Calculated properties

* Y5Mg4Zn (P4/mmm): r2SCAN bulk modulus of elasticity 46.7 GPa
* K$_{2}$LaAcO$_{4}$ (P2/m): r2SCAN bulk modulus of elasticity 62.3 GPa
* Hf$_{3}$Ni$_{8}$Ga (R3m): r2SCAN bulk modulus of elasticity 190 GPa
* Bi(NO$_{3}$)(SeO$_{3}$) (C2/c): r2SCAN+rVV10 bulk modulus of elasticity 34.2 GPa
* Ba$_{4}$WN$_{4}$Cl$_{2}$ (P2$_{1}$/m): r2SCAN+rVV10 bulk modulus of elasticity 27.5 GPa
* Y$_{4}$RhBi (P2$_{1}$/m): r2SCAN bulk modulus of elasticity 51.6 GPa
* NiCu4 (I4/mmm): r2SCAN bulk modulus of elasticity 175 GPa
* Sc$_{2}$Hf$_{2}$Ag (I4/mmm): r2SCAN bulk modulus of elasticity 81.3 GPa
* Ba$_{6}$P$_{3}$O (Cmc2$_{1}$): r2SCAN+rVV10 bulk modulus of elasticity 29.8 GPa
* La$_{3}$SbAsO (P2$_{1}$/m): r2SCAN+rVV10 bulk modulus of elasticity 55.4 GPa
* AgCuO$_{2}$ (P2$_{1}$/c): r2SCAN bulk modulus of elasticity 95.9 GPa [observed: AgCuO2 (C2/m): bulk modulus = 118.2 GPa (high-pressure X-ray powder diffraction to 36 GPa)]
* Ba$_{3}$NiAu (C2/m): r2SCAN+rVV10 bulk modulus of elasticity 14.1 GPa